Computed values

With r2SCAN, we obtain for Y4SnTe4 in C2/m, monoclinic a formation energy from the elements of -1.54 eV/atom.
Calculations on Zn2GaGe in Pmma, orthorhombic with LDA (remark: doubtful: it includes the strain energy of another functional's geometry) yield a formation energy from the elements of 0.11 eV/atom.
Calculations on NiAg2Cu2Ir2 in P1, triclinic (P1 order with 46% unlike pairs) with HSE06 (remark: doubtful: it includes the strain energy of another functional's geometry) yield a formation energy from the elements of 0.28 eV/atom.
With vdW-DF2, we obtain for Al4N3P in Cm, monoclinic (remark: doubtful: it includes the strain energy of another functional's geometry) a formation energy from the elements of -1.28 eV/atom.
Calculations on Zn2InBi2 in I4/mmm, tetragonal with HSE06 yield a formation energy from the elements of 0.06 eV/atom.
Calculations on UAuGa in P63/mmc, hexagonal with PBEsol+D3(BJ)-ATM yield a formation energy from the elements of -0.23 eV/atom.
With r2SCAN, we obtain for CuInSn2O6 in R3 a formation energy from the elements of -1.58 eV/atom.
Calculations on Cd3CaO4 in Cmmm, orthorhombic with LDA (remark: doubtful: it includes the strain energy of another functional's geometry) yield a formation energy from the elements of -1.77 eV/atom.
With HSE06+D3(BJ), we obtain for C4H12Br2CuN20 in P4nc a formation energy from the elements of -0.04 eV/atom.
With HSE06, we obtain for Ca5In in C2/m a formation energy from the elements of -0.15 eV/atom.
Calculations on Na2HgSnSSe3 in Cm, monoclinic with PBEsol yield a formation energy from the elements of -0.60 eV/atom.
With PET-MAD-S 1.6 (machine-learned potential), we obtain for Sc2NbMo3 in R-3m, rhombohedral a formation energy from the elements of -0.01 eV/atom.
Calculations on Mg2Pb3S3Se2 in Imm2, orthorhombic with HSE06 yield a formation energy from the elements of -0.86 eV/atom.
Calculations on W2Pt2S6TeSe in Cm, monoclinic with r2SCAN (remark: doubtful: it includes the strain energy of another functional's geometry) yield a formation energy from the elements of -0.41 eV/atom.
Calculations on LaAu4In3 in P4/mmm, tetragonal with r2SCAN yield a formation energy from the elements of -0.42 eV/atom.
With LDA, we obtain for Sb3NbO7 in C2221 (remark: doubtful: it includes the strain energy of another functional's geometry) a formation energy from the elements of -2.03 eV/atom.
With MACE-MPA-0 (machine-learned potential), we obtain for TiAlO3 in Pnma, orthorhombic a formation energy from the elements of -2.97 eV/atom.
Calculations on Hf4InC3 in P63/mmc, hexagonal with MACE-MPA-0 (machine-learned potential) yield a formation energy from the elements of -0.90 eV/atom.
Calculations on K3Mg2F7 in I4/mmm, tetragonal with TM (remark: doubtful: it includes the strain energy of another functional's geometry) yield a formation energy from the elements of -3.32 eV/atom.
Calculations on Cu5AgSe in P4/mmm, tetragonal with r²SCAN+rVV10 yield a formation energy from the elements of 0.08 eV/atom.
With vdW-DF-cx, we obtain for L12 VPt3 a formation energy from the elements of -0.44 eV/atom. In experiments on VPt3 (I4/mmm), the formation enthalpy is -110 kJ/mol (direct synthesis calorimetry at 1473 K).
With MS1, we obtain for HfGaS2 in R-3m a formation energy from the elements of -1.02 eV/atom.
With HSE06, we obtain for AuAlSnSe4 in I-4, tetragonal a formation energy from the elements of -0.53 eV/atom.
With r2SCAN, we obtain for NaIn3P2Te2 in P-4m2, tetragonal a formation energy from the elements of -0.53 eV/atom.
With r2SCAN, we obtain for HfCo3Si4 in Pm, monoclinic (remark: doubtful: it includes the strain energy of another functional's geometry) a formation energy from the elements of -0.34 eV/atom.
With HSE06+D3(BJ), we obtain for HfZrSe2Te2 in P-3m1 (remark: doubtful: it includes the strain energy of another functional's geometry) a formation energy from the elements of -1.24 eV/atom.
With optB86b-vdW, we obtain for PdZn2Al in P63/mmc, hexagonal a formation energy from the elements of -0.38 eV/atom.
Calculations on Mg2CoSn in P63/mmc with r2SCAN yield a formation energy from the elements of -0.05 eV/atom.
Calculations on GaAl4As4Sb in I-4m2 with PET-OMat-S (machine-learned potential) yield a formation energy from the elements of -0.37 eV/atom.
Calculations on Bi2InGaC2O2 in P3m1, trigonal with SevenNet-0+D3(BJ) (machine-learned potential) yield a formation energy from the elements of 0.05 eV/atom.
With WC, we obtain for WAs2 in Pa-3, cubic (remark: doubtful: it includes the strain energy of another functional's geometry) a formation energy from the elements of 0.57 eV/atom.
With HSE06, we obtain for UPt4Cd in F-43m, cubic (remark: not the ground state; doubtful: it includes the strain energy of another functional's geometry) a formation energy from the elements of -0.81 eV/atom.